{"formula": "GeSi3C3Sn", "sg": "P3m1, #156", "case": "+1.2% biaxial strain in the (11-20) plane", "xc": "DFT (PBE)", "V/N [Å^3/atom]": 14.6}
{"formula": "SnZnO2", "sg": "P4mm, #99", "xc": "DFT (LDA)", "second-order elastic constant C11 [GPa]": 104.1, "second-order elastic constant C12 [GPa]": 95.24, "second-order elastic constant C13 [GPa]": 9.31, "second-order elastic constant C33 [GPa]": 20.38, "second-order elastic constant C44 [GPa]": -7.72}
{"formula": "KLaC2O6", "sg": "Cm", "case": "+1.5% biaxial strain in the (001) plane", "xc": "PET-MAD-S 1.6 (machine-learned potential)", "V/N [Å^3/atom]": 13.6}
{"formula": "Ta3NbO10", "sg": "Amm2", "xc": "DFT (PBE)", "calculated minimum vertical band gap [eV]": 2.697}
{"formula": "Mo4S3Se5", "sg": "P3m1", "case": "+0.8% biaxial strain in the (0001) plane", "xc": "PBE0@PBE", "calculated band gap E_g [eV]": 1.56}
{"formula": "In5N2As3", "sg": "C2, #5", "xc": "PET-OMat-S+D3(BJ) (machine-learned potential)", "incompressibility [GPa]": 74}
{"formula": "HfTi2SiO8", "sg": "Pmmm, #47", "xc": "DFT (PBEsol)", "electron effective mass m* [m_e]": 0.89}
{"formula": "SrGeTeS6", "sg": "P-31c, #163", "xc": "DFT (PBE)", "configurational energy (P312 ordering taken as zero) [meV/atom]": 0.116}
{"formula": "Na3BaLuSe4", "sg": "P-43m, #215", "case": "+0.5% uniaxial strain along [001]", "xc": "DFT (PBEsol)", "calculated band gap E_g [eV]": 2.27}
{"formula": "LaYAl2S6", "sg": "R32, #155", "xc": "SevenNet-l3i5 (machine-learned potential)", "V/N [Å^3/atom]": 20.3}
{"formula": "KLiTaNbO6", "sg": "R3", "xc": "RPBE", "remark": "doubtful: it includes the strain energy of another functional's geometry", "heat of formation [eV/atom]": -2.41}
{"formula": "AlB3N2As2", "sg": "Pmm2, #25", "xc": "rVV10", "remark": "doubtful: the gap is so narrow that the bands may be inverted", "hole conductivity effective mass (directional harmonic mean) [m_e]": 0.346}
{"formula": "B11 TiCu", "case": "-1% uniaxial strain along [001]", "xc": "PET-OMAD-S (machine-learned potential)", "V/N [Å^3/atom]": 13.8, "measured": "unstrained TiCu (P4/nmm): volume 14.22 Å³/atom (diffraction)"}
{"formula": "β-gallium sesquiselenide", "case": "-0.75% biaxial strain in the (001) plane", "xc": "DFT (PBEsol)", "largest Se–ligand distance in the first coordination shell [Å]": 2.468, "perpendicular strain ε_⊥ along the (001) normal [%]": 0.236}
{"formula": "CuInSn", "sg": "I4mm", "xc": "PW91", "remark": "doubtful", "near-Fermi-level density of states (DOS, window half-width ≈ 0.2 eV) [states/eV per atom]": 0.500, "mean magnitude of the group velocity on the Fermi surface [10⁵ m/s]": 9.242}
{"formula": "wurtzite cadmium monosulfide", "sg": "P63mc, #186", "xc": "LAK", "VRH shear modulus G [GPa]": 17.78, "E_VRH [GPa]": 48.38, "second-order elastic constant C11 [GPa]": 82.72, "second-order elastic constant C12 [GPa]": 49.85, "second-order elastic constant C13 [GPa]": 41.36, "measured": "shear modulus 15 GPa, Young's modulus 42 GPa (hexagonal, polycrystal, 293 K), C11 84.31 GPa (B4 (α-ZnS type), 300 K), C12 58.1 GPa (hexagonal, single crystal, constant electric field), C13 47.5 GPa (hexagonal, single crystal, 298 K)"}
{"formula": "Mo3ReS5Se3", "sg": "P3m1, #156", "case": "+1.6% biaxial strain in the (0001) plane", "xc": "DFT (PBE)", "remark": "doubtful", "near-Fermi-level density of states (DOS, window half-width ≈ 0.4 eV) [states/eV per atom]": 0.240, "spin polarization near the Fermi level [%]": 15.89}
{"formula": "MgHg5O6", "sg": "Cm", "xc": "DFT (PBE)", "crystal density [g/cc]": 8.940, "average nearest-neighbor distance ⟨d_NN⟩ [Å]": 2.187, "unit-cell edge length a [Å]": 13.56, "b [Å]": 3.625, "c-axis lattice parameter [Å]": 8.739, "β (conventional cell) [°]": 103.7}
{"formula": "Cs2PdAgF6", "sg": "Fm-3m, #225", "xc": "DFT (PBEsol)", "heat of formation [eV/atom]": -1.90}
{"formula": "Al5BN6", "sg": "R3", "case": "+1% biaxial strain in the (0001) plane", "xc": "PBE0@PBE", "calculated band gap E_g [eV]": 6.24}
{"formula": "plumbous oxide", "case": "two-dimensional (2D) nanosheet", "xc": "DFT (PBEsol)", "calculated band gap E_g [eV]": 2.64}
{"formula": "Ge2Sb2S5", "case": "two-dimensional (2D) nanosheet", "xc": "DFT (r2SCAN)", "remark": "doubtful: it includes the strain energy of another functional's geometry", "heat of formation [eV/atom]": -0.21}
{"formula": "Mn2PdZn", "sg": "P4/mmm", "case": "+2.4% biaxial strain in the (001) plane", "xc": "DFT (PBE)", "remark": "not the ground state", "V/N [Å^3/atom]": 14.9}
{"formula": "vacancy-ordered double perovskite rubidium hexachlorostannate(IV)", "xc": "HSE06@PBE", "calculated band gap E_g [eV]": 3.83, "measured": "optical gap 4.42 eV (powder, diffuse reflectance)"}